PBEsol run on In5Ga2PSb6 (space group R3m), +2% biaxial strain in the (0001) plane finished: volume = 32 Å³/atom
r²SCAN run on Ba4Ga3Si (space group #25) finished: volume = 35 Å³/atom
r²SCAN run on MnNiV2O7 (space group #5), -1.5% uniaxial strain along [001] (remark: not the ground state) finished: volume = 12 Å³/atom
HSE06 run on K2NiF4-type Ca2GeO4, +0.5% uniaxial strain along [110] finished: volume = 12 Å³/atom; vs expt.: unstrained Ca2GeO4 (Pnma): volume = 14.46 Å³/atom (295 K, diffraction)
PET-OMAD-S (machine-learned potential) run on BaAlAsPO8 (space group #156) finished: volume = 14 Å³/atom
SevenNet-0 (machine-learned potential) run on BaLu2PdO5 (space group #127) finished: volume = 14 Å³/atom
r2SCAN+D3(BJ) run on C12H16CdN2O8 (space group #12), at 6 GPa finished: volume = 8 Å³/atom; vs expt.: C12H16CdN2O8 (C2/m) at ambient pressure: volume = 9.86 Å³/atom (293 K, diffraction)
PET-OMat-S (machine-learned potential) run on Be2Mg3Se2Te3 (space group #160), -2% biaxial strain in the (0001) plane finished: volume = 26 Å³/atom